Compound  Symmetry  System  Theory  Remark  Result  observed
As2Rh3Y  #12  -  r²SCAN  -  average volume per atom 16.7 Å³/atom  -
Li2TiV2O6  C2/m  -  r²SCANh  -  net magnetization 0.00 Bohr magnetons per atom  -
O4Pd2Pr  #88  -  r²SCAN  -  middle principal plasma frequency normalised by the highest 1; solar absorption efficiency of a flat surface 72 %; daylight transmittance at a film thickness of 10 nm 79 %; negative of the ratio of the real to the imaginary part of the permittivity at 633 nm 0.00; reflectance R at λ = 633 nm 16 %; absolute reflectance anisotropy between polarizations at 633 nm 11 points  -
NiRh2Se4  #12  -  r²SCAN+rVV10  -  G-modulus 41 GPa; Young's modulus of elasticity 106 GPa  -
monoclinic LaO4P  -  -  r²SCAN  -  E_form -3.30 eV per atom  formation enthalpy = -1912.5 kJ/mol (monoclinic, 298 K)
CaCu6Ge2  #123  (001) surface plane  r²SCAN  -  surface formation energy 1.07 J m⁻²  -
BiOSc2  #129  -  r²SCAN  -  compression modulus 94 GPa  -
monoclinic NbTe2  -  -  optB86b-vdW  -  net magnetization 0.00 Bohr magnetons per atom  -
CaHfN2  R-3m  -  r²SCANh  -  average volume per atom 13.0 Å³/atom  -
Ga2S4Y  #166  -  r²SCAN+rVV10  -  compression modulus 34 GPa  -
AgRbS3Zr  #11  -  a photodiode's simulation (drift-diffusion, with HSE06's gap and carriers and r²SCAN+rVV10's spectrum)  for evenly absorbed light, since the calculation absorbs none  PD bandwidth 1.39 GHz; photocurrent density at saturation 390.2 A/cm²  -
Au3In4Rb  #123  -  r²SCAN  -  G-modulus 16 GPa; Young's modulus of elasticity 42 GPa  -
IrAl3  P63/mmc  -  r²SCAN  -  E_form -0.75 eV per atom  -
MoPt2  #71  (001) surface plane  r²SCAN+rVV10  -  surface formation energy 2.93 J m⁻²  -
N2TiZn  #33  temperature: 300, mass of: N, mass: 7.0  Boltzmann equation in the hybrid HSE06, with N's mass set to 7  -  HSE06 Boltzmann-transport mean phonon thermal conductivity at 300 K with mass substitution on one element 29.32 W/m·K; phonon thermal conductivity κ_ph in the best heat-conducting direction at 300 K from HSE06 Boltzmann transport, with the mass of one atomic species altered 29.63 W/m·K; lattice thermal conductivity along the least conductive direction at 300 K (BTE, HSE06, atomic mass of one element changed) 29.08 W/m·K; κ_ph along the most conductive direction divided by κ_ph along the least conductive at 300 K (Peierls–Boltzmann equation, HSE06, one element's mass artificially changed) 1.02; average κ_L without isotope scattering at 300 K (HSE06 BTE, one element's mass modified) 31.11 W/m·K; mean relative phonon linewidth at 300 K (BTE, HSE06, one element's mass changed) 0.77 %  -
FeMo2O8Tl  #147  -  r²SCAN+U, with HSE06's ε∞  -  highest optical phonon frequency for q → 0 including the nonanalytic term 971 cm⁻¹; largest principal refractive index 1.94  -
Zn2PN3  Cmc21  -  r²SCAN  -  static dielectric constant κ 10.4  -
Se3SiTl2  #2  -  r²SCAN  -  compression modulus 16 GPa  -
GaIn3P4  #121  -  r²SCAN  -  compression modulus 73 GPa  -
Ni3Sb  Pmmn  (021) surface, no spin  r²SCAN  -  WF 4.72 eV  -
MgO4SnZn  #91  (103) surface plane  r²SCAN  may be polar  surface formation energy 1.59 J m⁻²  -
zircon-type YAsO4  I41/amd  -  r²SCAN, Reuss's bound at 300 K  -  Reuss bulk modulus K_R at 300 K (r2SCAN) 131.5 GPa  bulk modulus = 142 GPa (zircon, powder, 300 K, high-pressure XRD)
LaO2Rb  #166  -  r²SCAN  -  G-modulus 37 GPa; Young's modulus of elasticity 94 GPa  -
GaGe2Na5  #11  (001) surface plane  r²SCAN  -  ionization energy 2.66 eV  -
NaTl  #63  -  r²SCAN+rVV10  -  net magnetization 0.00 Bohr magnetons per atom  -
MnAl2O4 spinel  Fd-3m  -  r²SCAN  -  r2SCAN BTE mean free path Λ_50 at 50% thermal conductivity accumulation at 300 K 47.4 nm; relative weight of four-phonon processes in the scattering of heat-conducting phonons at 300 K (r2SCAN Boltzmann transport) 3.0 %  -
Li2NiO4Ti  #10  -  r²SCAN+U  -  maximum local moment m_max 1.67 μB; saturation magnetisation μ_0M_s 0.00 T; energetic preference for ferromagnetism over the lowest-lying alternative ordering -4 meV per magnetic atom  -
Gd2NaSe3  #12  -  r²SCAN  -  compression modulus 56 GPa  -
Ta3W5  #229  -  r²SCAN  -  E_form -0.10 eV per atom  -
MgCdSn2P4  I-4  (001) surface  r²SCAN  may be polar  surface formation energy 0.88 J m⁻²  -
Mn3NiO12Y4  #2  -  r²SCAN+U  -  net magnetization 0.65 Bohr magnetons per atom  -
O10P2SrV2  #43  -  r²SCAN+U  -  ρ 3.96 g/cm3; signed distance to the hull of all other phases (positive above) -3 meV per atom  -